Calculated properties

## Ga2 In1 N3 (I4̄m2, No. 119), -2% (001) biaxial strain
CHGNet 0.3.0 (machine-learned potential) results
remark: without LO-TO splitting
ω_max(Γ): 590 cm⁻¹

## Au1 Cd1 (P6₃/mmc, No. 194)
DFT (PBE) results
remark: without LO-TO splitting
ω_max(Γ): 165 cm⁻¹

## Nb1 V1 (Cmmm, No. 65), +2.4% (010) biaxial strain
DFT (PBE) results
remark: without LO-TO splitting
ω_max(Γ): 208 cm⁻¹

## Na2 O1 (Fm3̄m, No. 225)
r2SCAN meta-GGA results
remark: without LO-TO splitting
ω_max(Γ): 298 cm⁻¹

## Mn3CoNi8 (Pmmm)
PET-OMat-S (machine-learned potential) results
remark: without LO-TO splitting
ω_max(Γ): 286 cm⁻¹

## Li2 Nb1 O6 Sb1 (P4/m, No. 83)
SevenNet-l3i5 (machine-learned potential) results
remark: without LO-TO splitting
ω_max(Γ): 812 cm⁻¹

## Mg1 Se2 Zn1 (R3̄m, No. 166)
DFT (PBE) results
remark: without LO-TO splitting
ω_max(Γ): 259 cm⁻¹

## Br6 Cs2 Cu1 Y1 (Fm3̄m, No. 225)
MACE-MPA-0 (machine-learned potential) results
remark: without LO-TO splitting
ω_max(Γ): 170 cm⁻¹

## Ag1 Cl6 Cs2 Y1 (Fm3̄m, No. 225)
DFT (PBEsol) results
remark: without LO-TO splitting
ω_max(Γ): 296 cm⁻¹

## ScAl3C3 (P63/mmc), -0.5% uniaxial strain along [0001]
DFT (PBEsol) results
remark: without LO-TO splitting
ω_max(Γ): 791 cm⁻¹

## Pb3Si3Sb8 (Pm)
PET-MAD-S 1.6 (machine-learned potential) results
remark: without LO-TO splitting
ω_max(Γ): 375 cm⁻¹

## Bi2 Ge1 Se2 Te2 (Pmm2, No. 25)
PET-OMAD-S (machine-learned potential) results
remark: without LO-TO splitting
ω_max(Γ): 203 cm⁻¹

## Ge1 O2 Pb1 (P4/nmm, No. 129)
rVV10 results
remark: without LO-TO splitting
ω_max(Γ): 484 cm⁻¹

## CoCuAl2 (R3m)
PET-OMat-S (machine-learned potential) results
remark: without LO-TO splitting
ω_max(Γ): 359 cm⁻¹

## wurtzite InSb, under uniaxial strain of +0.8% in the [11̄00] direction
PET-OMat-S (machine-learned potential) results
remark: without LO-TO splitting
ω_max(Γ): 162 cm⁻¹
experimental value: unstrained InSb (zinc blende, F-43m): highest zone-centre phonon = 180 cm⁻¹ (Raman spectroscopy)

## Ce1 Ru2 Si2 (I4/mmm, No. 139)
r2SCAN meta-GGA results
remark: without LO-TO splitting
ω_max(Γ): 393 cm⁻¹

## Ag1 Cl2 Cu1 (P4̄m2, No. 115)
MACE-MPA-0 (machine-learned potential) results
remark: without LO-TO splitting
ω_max(Γ): 207 cm⁻¹

## orthorhombic BiNiO3 (Pnma)
CHGNet 0.3.0 (machine-learned potential) results
remark: without LO-TO splitting
ω_max(Γ): 420 cm⁻¹

## Ba6 C1 N2 Te1 (P6̄m2, No. 187)
MACE-MPA-0 (machine-learned potential) results
remark: without LO-TO splitting
ω_max(Γ): 352 cm⁻¹

## Ga1 In1 Te2 (I222, No. 23), -3% (001) biaxial strain
PET-MAD-S 1.6 (machine-learned potential) results
remark: without LO-TO splitting
ω_max(Γ): 213 cm⁻¹

## Cl3 Cs1 Pb1 (Pm3̄m, No. 221), using the CsPbBr₃ cell parameters
DFT (PBE) results
remark: without LO-TO splitting
ω_max(Γ): 69 cm⁻¹

## Li1 O2 V1 (R3̄m, No. 166), under uniaxial strain of -3% in the [0001] direction
DFT (PBEsol) results
remark: without LO-TO splitting
ω_max(Γ): 627 cm⁻¹

## In1 N2 Sc1 (P4/mmm, No. 123)
RPBE results
remark: without LO-TO splitting
ω_max(Γ): 481 cm⁻¹

## Mo1 S4 W1, 2D form
MACE-MPA-0 (machine-learned potential) results
remark: without LO-TO splitting
ω_max(Γ): 443 cm⁻¹

## Cs2SnI6 (Fm-3m)
PET-OMAD-S+D3(BJ) (machine-learned potential) results
remark: without LO-TO splitting
ω_max(Γ): 167 cm⁻¹

## Nb1 P1 (I4₁md, No. 109)
DFT-LDA results
remark: without LO-TO splitting
ω_max(Γ): 395 cm⁻¹
experimental value: highest zone-centre phonon = 391 cm⁻¹ (single crystal, Raman at room temperature)

## Al3 As2 B1 Sb2 (Amm2, No. 38)
MACE-MPA-0 (machine-learned potential) results
remark: without LO-TO splitting
ω_max(Γ): 387 cm⁻¹

## Br1 Mg2 Sb1 (R3̄m, No. 166)
MACE-MPA-0 (machine-learned potential) results
remark: without LO-TO splitting
ω_max(Γ): 232 cm⁻¹

## O3 Pb1 Zr1 (Amm2, No. 38), external pressure of 3 GPa
DFT (PBEsol) results
remark: without LO-TO splitting
ω_max(Γ): 578 cm⁻¹

## B2 AuZn
PET-OMat-S (machine-learned potential) results
remark: without LO-TO splitting
ω_max(Γ): 129 cm⁻¹

## Hf1 Mg2 O6 Ti1 (I4mm, No. 107)
SevenNet-0 (machine-learned potential) results
remark: without LO-TO splitting
ω_max(Γ): 838 cm⁻¹

## HfPtSn (F-43m)
DFT-LDA results
remark: without LO-TO splitting
ω_max(Γ): 177 cm⁻¹